AuRb2Cl (Cmcm), -1.2% uniaxial strain along [010] / GGA-PBEsol / wavenumber of the lowest-lying optical phonon at the Brillouin zone centre (negative if imaginary): 23.19 cm^-1
PtLa2 (I4/mcm) / MS0 / volume per atom: 28.9 Å3/atom
TiBaAs2O8 (P-3) / HSE06 / computed smallest direct gap: 4.895 eV
BiSb3Te6 (Pm) / r2SCAN+D3(BJ) / average nearest-neighbor distance around Sb (CN = 6): 3.088 Å / average nearest-neighbor distance around Bi (CN = 6): 3.139 Å
NiTiCaAs2 (I-4m2) / optB86b-vdW / E_form: -0.86 eV per atom
ZnHg2CdTe4 (P-4m2), -2% biaxial strain in the (110) plane / GAM / wavenumber of the lowest-lying optical phonon at the Brillouin zone centre (negative if imaginary): 21.15 cm^-1
WTiN (Imma) / BEEF-vdW / volume per atom: 12.2 Å3/atom
AlNi2Pd (P4/mmm), -1.5% uniaxial strain along [001], other dimensions held / GGA-PBEsol / DOS within ~0.2 eV of EF: 0.882 states/eV per atom / average Fermi velocity: 2.646 10⁵ m/s / DOS spin polarization near EF: -35.47 % / largest local spin magnetic moment μ_spin: 0.293 μB / strain energy per atom: 2.370 meV/atom / uniaxial stress (tension positive): -4.137 GPa
VFe (Pm-3m), -1% biaxial strain in the (001) plane / PBEsol+DMFT / largest lasting magnetic moment of any d shell in the paramagnetic regime: 0.918 μB / max. instantaneous d moment: 1.924 μB / effective mass enhancement: 2.146
KCdP (P63/mmc) / HSE06 / E_form: -0.40 eV per atom
AlPdRhZr (F-43m) / RPA@r2SCAN / E_form: -0.88 eV per atom
CuCo2Ti3 (P4/mmm), +1.5% biaxial strain in the (001) plane / r²SCAN / DOS within ~0.2 eV of EF: 0.635 states/eV per atom / DOS spin polarization near EF: 35.76 % / largest local spin magnetic moment μ_spin: 1.510 μB / strain energy per atom: 3.775 meV/atom / mean biaxial stress (tension positive): 3.025 GPa
TiAuIn2 (P4/mmm) / GGA-PBEsol / E_form: -0.27 eV per atom
Zn4HgTeS4 (P1) / r²SCAN / harmonic mean of the directional hole effective masses: 0.336 m₀ / G_Hill: 28.51 GPa / E_VRH: 74.90 GPa / maximum phonon frequency at Γ (simulation cell): 315.4 cm^-1 / energy relative to the composition-weighted average of HgZn4S5 and HgZn4Te5 in their I-4 forms: 24.61 meV/atom / νH: 0.314
TlSr (Pm-3m) / GGA-PBEsol (remark: without LO-TO splitting) / ω_max(Γ): 92 cm^-1
LaCo2B2 (I4/mmm), -3% biaxial strain in the (001) plane / MS2 / DOS within ~0.2 eV of EF: 0.464 states/eV per atom
Sr2MnSnO6 (I4/m), +1.2% biaxial strain in the (001) plane / PET-OMat-S (machine-learned potential) / volume per atom: 12.8 Å3/atom
AgAlMo5Ti (Pmm2) / LDA / DOS within ~0.2 eV of EF: 0.955 states/eV per atom
HfSn2S3Se3 (P3m1) / r2SCAN+D3(BJ) / wavenumber of the lowest-lying optical phonon at the Brillouin zone centre (negative if imaginary): 19.12 cm^-1
Cs2CuPbF6 (Fm-3m), on the lattice of Cs2AgPbF6 / GGA-PBEsol / DOS within ~0.2 eV of EF: 0.383 states/eV per atom / DOS spin polarization near EF: -97.64 % / largest local spin magnetic moment μ_spin: 0.697 μB
Mg3BN3 (P4/mmm) / r2SCAN0 / volume per atom: 10.5 Å3/atom; vs lab value: Mg3BN3 (P63/mmc): volume 12.46 Å³/atom (diffraction)
CdRh2Pt (Cmmm), on the lattice of PtRh2Zn / HSE06 / DOS within ~0.2 eV of EF: 0.561 states/eV per atom / average Fermi velocity: 6.350 10⁵ m/s
MgLiNaS2 (P3m1) / HSE06 / computed smallest direct gap: 3.994 eV
BaCu2Se2 (I4/mmm) / B3LYP / computed smallest direct gap: 1.748 eV; vs lab value: BaCu2Se2 (Pnma): band gap 1.8 eV (powder, 295 K, diffuse reflectance)